Calculated properties

Task: estimate the HSE06 result for C9H8N2O (space group P21, #4).
Answer: theoretical Eg (direct) 3.44 eV and theoretical band gap including spin-orbit coupling 3.40 eV

Q: What does HSE06 give for BaNiCrS3 (space group Cmcm)?
A: The theoretical Eg (direct) is 0.64 eV.

Q: What does GW (G₀W₀@r²SCAN) give for Ga2AlSb3 (space group I-4m2)?
A: The theoretical Eg (direct) is 1.22 eV, the QP weight at the VBM is 0.77, the QP renormalization factor Z_CBM is 0.78, the theoretical band gap including spin-orbit coupling is 1.01 eV and the theoretical Eg^dir (with SOC) is 1.01 eV.

Q: What does HSE06 give for Ba2ScMoO6 (space group I4/mmm)?
A: The theoretical Eg (direct) is 1.12 eV.

Task: estimate the HSE06 result for YbNb2O6 (space group C2/m).
Answer: theoretical Eg (direct) 0.76 eV

Q: What does r2SCAN give for Na5Li3Ti5O14 (space group P1, #1)?
A: The theoretical Eg (direct) is 3.76 eV.

Q: What does HSE06 give for Rb2Cd2PoO6 (space group C2/m, #12)?
A: The theoretical Eg (direct) is 2.47 eV, the theoretical band gap including spin-orbit coupling is 2.48 eV and the theoretical Eg^dir (with SOC) is 2.50 eV.

Q: What does HSE06 give for C9H12O4 (space group P-1)?
A: The theoretical Eg (direct) is 4.74 eV and the theoretical band gap including spin-orbit coupling is 4.67 eV.

Q: What does GW (G₀W₀@r²SCAN) give for ferroelectric orthorhombic zirconia?
A: The theoretical Eg (direct) is 5.97 eV, the QP weight at the VBM is 0.76, the QP renormalization factor Z_CBM is 0.81, the theoretical band gap including spin-orbit coupling is 5.80 eV and the theoretical Eg^dir (with SOC) is 5.97 eV.
Experiment gives ZrO2 (monoclinic, P21/c) a smallest direct gap of 5.3 eV (electron energy loss spectroscopy). Experiment gives ZrO2 (phase not stated) a band gap of 5.8 eV.

Task: estimate the HSE06 result for BaPbBr4 (space group P4/mmm, #123).
Answer: theoretical Eg (direct) 3.75 eV, theoretical band gap including spin-orbit coupling 3.10 eV and theoretical Eg^dir (with SOC) 3.16 eV

Q: What does HSE06 give for CaNTe (space group P21/c, #14)?
A: The theoretical Eg (direct) is 2.46 eV, the theoretical band gap including spin-orbit coupling is 2.14 eV and the theoretical Eg^dir (with SOC) is 2.24 eV.

Q: What does r2SCAN give for LiMnS2 (space group Pnnm, #58)?
A: The theoretical Eg (direct) is 1.31 eV.

Task: estimate the HSE06 result for cesium tetrachloroaluminate (CsAlCl4) (space group Pnma, #62).
Answer: theoretical Eg (direct) 6.98 eV and theoretical band gap including spin-orbit coupling 6.97 eV

Task: estimate the r²SCAN+rVV10 result for Rb2NaInBr6 (space group I4/m).
Answer: theoretical Eg (direct) 2.87 eV

Q: What does r²SCAN+rVV10 give for YCl2F (space group Immm, #71)?
A: The theoretical Eg (direct) is 4.92 eV.

Task: estimate the HSE06 result for Sb2TeI (space group R-3m, #166).
Answer: theoretical Eg (direct) 0.50 eV, theoretical band gap including spin-orbit coupling 0.17 eV and theoretical Eg^dir (with SOC) 0.17 eV

Task: estimate the HSE06 result for Rb6CuSi2O8 (space group P-1, #2).
Answer: theoretical Eg (direct) 3.77 eV

Q: What does HSE06 give for Rb2CeTe3 (space group C2/m, #12)?
A: The theoretical Eg (direct) is 1.47 eV, the theoretical band gap including spin-orbit coupling is 1.17 eV and the theoretical Eg^dir (with SOC) is 1.17 eV.

Q: What does HSE06 give for C2H8MnN10 (space group P21, #4)?
A: The theoretical Eg (direct) is 4.29 eV.

Q: What does HSE06 give for Fr2TlYF6 (space group Fm-3m, #225)?
A: The theoretical Eg (direct) is 6.24 eV, the theoretical band gap including spin-orbit coupling is 5.75 eV and the theoretical Eg^dir (with SOC) is 5.98 eV.

Task: estimate the HSE06 result for Rb2NpBr2Cl4 (space group I4/mmm, #139).
Answer: theoretical Eg (direct) 3.63 eV

Task: estimate the HSE06 result for MgAl2B28 (space group Cm, #8).
Answer: theoretical Eg (direct) 1.53 eV and theoretical band gap including spin-orbit coupling 1.04 eV

Q: What does HSE06 give for C12H10CuN2O8 (space group P-1, #2)?
A: The theoretical Eg (direct) is 2.96 eV.

Task: estimate the r²SCAN+rVV10 result for NaLiTl2Te2 (space group Ibam, #72).
Answer: theoretical Eg (direct) 1.72 eV and theoretical band gap including spin-orbit coupling 1.31 eV